compound	space group	case	method	remark	result	measured
Ca2Sc3Se6	C2/m	-	DFT-PBEsol	-	bulk modulus 56 GPa	-
1T-TaSe2	P-3m1	-	r²SCAN+D3(BJ)	-	DOS near E_F (about ±0.2 eV) 0.517 states/eV per atom; mean Fermi velocity ⟨v_F⟩ 5.226 10⁵ m/s	-
PtRh₂Sc₃	P4/mmm	-	MS-PBEl	doubtful	DOS near E_F (about ±0.2 eV) 0.420 states/eV per atom	-
Pd₂Co	Immm	spiral order, spins rotating in 90° steps	DFT (LDA)	doubtful	energy referenced to the solution from a parallel initial spin alignment 58.78 meV per Co atom	-
AuCl₃	P2₁/c	-	rev-vdW-DF2	-	average volume per atom 26.3 Å3/atom	volume = 26.81 Å³/atom (diffraction)
KBaP	F-43m	-	DFT (r2SCAN)	-	CBM effective mass 0.28 mₑ	-
Al₄Ni₂PtIr	R-3m	-	PET-OMat-S (machine-learned potential)	-	formation energy per atom -0.80 eV atom⁻¹	-
AgSb₂Te₄	R-3m	-	r²SCAN+D3(BJ)	-	calculated VBM–CBM gap 0.00 eV	-
NbNO₅	P4/nmm	-	PET-MAD-S 1.6 (machine-learned potential)	-	elastic stiffness c44 48.22 GPa; Poisson's ratio (Hill) 0.264; speed of sound (longitudinal, polycrystalline) 7.692 km/s; aggregate shear-wave velocity V_S 4.355 km/s; Debye temperature Θ_D from the average sound velocity 655.0 K	-
Ge₃SSe₅	P31m	-	rev-vdW-DF2	without LO-TO splitting	highest optical phonon frequency at Γ 301 1/cm	-
PdIrFe₄Si₂	P-4m2	-	TM	-	DOS near E_F (about ±0.2 eV) 0.528 states/eV per atom; spin polarisation near the Fermi level -11.83 %; maximum atom-resolved spin moment 2.786 Bohr magnetons	-
PtNbMoS6	P3m1	-	PET-OMat-S (machine-learned potential)	doubtful: it includes the strain energy of another functional's geometry	formation energy per atom -0.61 eV atom⁻¹	-